rev-vdW-DF2 run on GeBi3SbTe7 in P3m1, (0001) plane strained biaxially by -1.2% finished: calculated smallest direct gap = 0.384 eV
optB88-vdW run on HfSSe in P3m1, +3% uniaxial strain along [0001] finished: calculated smallest direct gap = 1.669 eV
HSE06 hybrid DFT run on HfZrGe2O8 in Amm2 finished: calculated smallest direct gap = 2.643 eV
PBE+D3 run on CuIn2PS2 in I-4m2, at p = 6 GPa finished: calculated smallest direct gap = 0.148 eV
DFT (PBEsol) run on Ga3PAs2 in Imm2, [010]–[100] shear strain: +2.25% finished: calculated smallest direct gap = 0.799 eV
PBE0 run on Ge3Si in P63mc, [0001]–[1-100] shear strain: +1.5% finished: calculated smallest direct gap = 1.500 eV
DFT (PBEsol) run on AlSb in F-43m finished: calculated smallest direct gap = 1.248 eV [measured: smallest direct gap 2.22 eV (zincblende, 298 K, electroreflectance)]
DFT (PBE) run on AlGa3Sb4 in P3m1, at 4 GPa finished: calculated smallest direct gap = 0.236 eV
HSE06@PBE run on Cd3AlGaSnO8 in Cm, under biaxial strain of +2% in the (010) plane, other dimensions fixed finished: calculated smallest direct gap = 1.922 eV
DFT (PBE) run on CuAu-ordered Ga2PAs in P-4m2, (001) plane strained biaxially by +1% finished: calculated smallest direct gap = 0.690 eV [measured: GaP0.5As0.5 (alloy, F-43m): smallest direct gap 2.04 eV (polycrystal, 1e+17 carriers per cm³, 300 K, electroreflectance)]
AM05 run on CdZnSe2 in P-4m2 finished: calculated smallest direct gap = 0.766 eV [measured: CdZnSe2 (alloy, F-43m): band gap 2.1 eV (experimental value quoted from Adachi's 2009 compilation)]
DFT (PBE) run on Ta2O5 in Cmmm finished: calculated smallest direct gap = 2.782 eV [measured: Ta2O5 (Amm2): band gap 4.0 eV (powder, diffuse reflectance)]
GLLB-SC run on HfZrTiSiO8 in P2, +2% biaxial strain in the (100) plane finished: calculated smallest direct gap = 4.828 eV
HSE06@PBE run on CdZnS2 in R3m finished: calculated smallest direct gap = 2.206 eV
rVV10 run on Sc2AlN3 in P-3m1, -1% [11-20] uniaxial strain finished: calculated smallest direct gap = 1.294 eV
HSEsol run on orthorhombic tridymite (SiO2) in C2221 finished: calculated smallest direct gap = 7.414 eV [measured: SiO2 (P42/mnm): optical gap 8.75 eV (single crystal, 290 K, optical absorption threshold)]
HSE06@PBE run on MgHgZn2S4 in P3m1, (0001) plane strained biaxially by +1.2% finished: calculated smallest direct gap = 1.873 eV
HSE06@PBE run on Ge2Y2Te5 in P-3m1, (0001) plane strained biaxially by -1.5% finished: calculated smallest direct gap = 1.415 eV
PBEsol+D3(BJ) run on MgAl2SiO6 in P-3m1, +3% biaxial strain in the (0001) plane, other dimensions held finished: calculated smallest direct gap = 0.745 eV
GW (G0W0@PBE) run on NaBiS2 in R-3m, +3% uniaxial strain along [11-20] finished: calculated smallest direct gap = 2.181 eV [measured: NaBiS2 (alloy, Fm-3m): band gap 1.4 eV (nanostructure, optical absorption)]
HSE06 hybrid DFT run on SnZrO3 in R3m, (0001) plane strained biaxially by +1% finished: calculated smallest direct gap = 3.665 eV
HSE06@PBE run on SrCaHf2O6 in P4/mmm, at p = 3 GPa finished: calculated smallest direct gap = 5.625 eV
DFT (PBEsol) run on Cs2Pb2ClBr5 in Fmm2, (010) plane strained biaxially by -0.8% finished: calculated smallest direct gap = 1.644 eV
HSE06@PBE run on Sr2NCl in R-3m finished: calculated smallest direct gap = 3.015 eV